DFT results

We ran PBEsol on CsCl-type InRh (Pm-3m) and found that its density is 11.15 g/cm³, its mean distance to the nearest neighbour is 2.762 Å, its lattice constant a is 3.189 Å and its mean distance from the In site to its 8 nearest neighbours is 2.762 Å. As measured, it has a = 3.2 Å (CsCl type (B2)). We ran PBEsol on NbW (#129) (2/2 SL) and found that its density is 13.96 g/cm³, its mean distance to the nearest neighbour is 2.759 Å, its lattice constant a is 3.197 Å, its lattice constant c is 6.445 Å, its mean distance from Nb to its 8 nearest neighbours is 2.793 Å and its mean distance from W to its 8 nearest neighbours is 2.759 Å. We ran r²SCAN on CsCl-type MgPd (Pm-3m) (+2% biaxial strain in the (001) plane) and found that its density is 6.891 g/cm³, its mean distance to the nearest neighbour is 2.737 Å, its shortest distance from Pd to its first shell of neighbours is 2.737 Å, its longest distance from Pd to its first shell of neighbours is 2.737 Å and its strain normal to the (001) plane is -3.775 %. When TaMoN2 (Imm2) is calculated with PBEsol, the density is 12.33 g/cm³, the mean distance to the nearest neighbour is 2.170 Å, the lattice constant a is 2.902 Å, the lattice constant b is 5.675 Å, the lattice constant c is 4.987 Å and the mean distance from the Mo site to its 6 nearest neighbours is 2.194 Å. When SnO₂ (#122) is calculated with r²SCAN, the density is 3.718 g/cm³, the mean distance to the nearest neighbour is 1.947 Å, the lattice constant a is 5.788 Å, the lattice constant c is 8.038 Å and the mean distance from the Sn site to its 4 nearest neighbours is 1.947 Å. As measured, SnO2 (tetragonal, P42/mnm) has a density of 7 g/cm³. We ran PBEsol on CaPbTe₂ (#123) and found that its density is 6.396 g/cm³, its mean distance to the nearest neighbour is 3.190 Å, its mean distance from Ca to its 6 nearest neighbours is 3.195 Å and its mean distance from Pb to its 6 nearest neighbours is 3.195 Å. We ran PBEsol on CdZnO₂ (#160) and found that its density is 6.257 g/cm³, its mean distance to the nearest neighbour is 2.018 Å, its lattice constant a is 3.366 Å, its lattice constant c is 17.02 Å and its mean distance from the O site to its 4 nearest neighbours is 2.090 Å. When Hf₃TiN₄ (#123) is calculated with PBEsol, the density is 12.12 g/cm³, the mean distance to the nearest neighbour is 2.172 Å, the lattice constant a is 3.144 Å, the lattice constant c is 8.864 Å and the mean distance from the Ti site to its 6 nearest neighbours is 2.207 Å. When Ni3Sn-type La₃Al (#194) is calculated with r²SCAN, the density is 5.957 g/cm³, the mean distance to the nearest neighbour is 3.292 Å, the lattice constant a is 7.252 Å, the lattice constant c is 5.431 Å and the mean distance from the La site to its 12 nearest neighbours is 3.550 Å. Experiment gives it a density of 5.971 g/cm³ (hexagonal, X-ray density) and a = 7.25 Å (polycrystal, X-ray diffraction). We ran PBEsol on rock-salt CaTe and found that its density is 4.472 g/cm³, its mean distance to the nearest neighbour is 3.146 Å, its lattice constant a is 6.292 Å and its mean distance from the Ca site to its 6 nearest neighbours is 3.146 Å. When it is measured, the density is 4.33 g/cm³ (B1) and a = 6.34 Å (rock-salt, 298 K). When Ta3Ni (Pm-3m) is calculated with PBEsol, the density is 15.62 g/cm³, the mean distance to the nearest neighbour is 2.828 Å, the lattice constant a is 3.999 Å and the mean distance from the Ta site to its 12 nearest neighbours is 2.828 Å. When PdRh3 (Pm-3m) is calculated with PBEsol, the density is 12.53 g/cm³, the mean distance to the nearest neighbour is 2.689 Å, the lattice constant a is 3.803 Å, the mean distance from Pd to its 12 nearest neighbours is 2.689 Å and the mean distance from Rh to its 12 nearest neighbours is 2.689 Å. We ran PBEsol on Ta (#229) (under biaxial strain of -0.75% in the (001) plane) and found that its density is 17.11 g/cm³, its mean distance to the nearest neighbour is 2.836 Å, its shortest distance from Ta to its first shell of neighbours is 2.836 Å, its longest distance from Ta to its first shell of neighbours is 2.836 Å and its strain normal to the (001) plane is 0.932 %. In experiments on unstrained Ta (Im-3m), the density is 16.6 g/cm³ (bulk). When Fe2SeS3 (Pm) is calculated with PBEsol, the density is 5.772 g/cm³, the mean distance to the nearest neighbour is 2.218 Å, the mean distance from S to its 4 nearest neighbours is 2.254 Å and the mean distance from Se to its 4 nearest neighbours is 2.306 Å. We ran PBEsol on VPd₂ (#71) and found that its density is 10.54 g/cm³, its mean distance to the nearest neighbour is 2.662 Å, its lattice constant a is 2.704 Å, its lattice constant b is 3.753 Å, its lattice constant c is 8.187 Å and its mean distance from the V site to its 12 nearest neighbours is 2.690 Å. As measured, it has a = 2.75, b = 3.751, c = 8.25 Å (diffraction, on the paper's own axes). When BeHgS₂ (#115) is calculated with PBEsol, the density is 5.943 g/cm³, the mean distance to the nearest neighbour is 2.237 Å, the lattice constant a is 3.690 Å, the lattice constant c is 5.617 Å and the mean distance from the Be site to its 4 nearest neighbours is 2.141 Å. When RhRu₅ (#187) is calculated with PBEsol, the density is 12.60 g/cm³, the mean distance to the nearest neighbour is 2.619 Å, the lattice constant a is 2.693 Å, the lattice constant c is 12.76 Å and the mean distance from the Rh site to its 12 nearest neighbours is 2.679 Å. When LiBSnO₄ (#82) is calculated with PBEsol, the density is 4.271 g/cm³, the mean distance to the nearest neighbour is 1.619 Å, the lattice constant a is 4.726 Å, the lattice constant c is 6.979 Å and the mean distance from the Sn site to its 4 nearest neighbours is 1.975 Å. We ran PBEsol on Al₄As₃P (#215) and found that its density is 3.389 g/cm³, its mean distance to the nearest neighbour is 2.415 Å, its lattice constant a is 5.627 Å, its mean distance from As to its 4 nearest neighbours is 2.451 Å and its mean distance from P to its 4 nearest neighbours is 2.393 Å. When ZrRuN (P4/nmm) is calculated with PBEsol, the density is 8.368 g/cm³, the mean distance to the nearest neighbour is 2.117 Å, the lattice constant a is 3.002 Å, the lattice constant c is 9.084 Å and the mean distance from the Ru site to its 5 nearest neighbours is 2.146 Å. When MgB₂C₂ (#164) is calculated with PBEsol, the density is 3.164 g/cm³, the mean distance to the nearest neighbour is 1.784 Å, the lattice constant a is 2.817 Å, the lattice constant c is 5.341 Å and the mean distance from the B site to its 4 nearest neighbours is 1.706 Å. When TiTaGe2 (P4mm) is calculated with PBEsol, the density is 9.615 g/cm³, the mean distance to the nearest neighbour is 2.643 Å, the lattice constant a is 3.471 Å, the lattice constant c is 5.363 Å and the mean distance from the Ta site to its 10 nearest neighbours is 2.768 Å. When Hf₃ZrC₄ (#221) is calculated with PBEsol, the density is 11.35 g/cm³, the mean distance to the nearest neighbour is 2.311 Å, the lattice constant a is 4.621 Å, the mean distance from Zr to its 6 nearest neighbours is 2.311 Å and the mean distance from Hf to its 6 nearest neighbours is 2.311 Å. When CaIn₂ (#194) is calculated with PBEsol, the density is 5.708 g/cm³, the mean distance to the nearest neighbour is 3.007 Å, the lattice constant a is 4.872 Å, the lattice constant c is 7.633 Å and the mean distance from the Ca site to its 14 nearest neighbours is 3.470 Å. Experiment gives CaIn2 (P63/mmc) a = 4.9, c = 7.75 Å (CaIn2 type).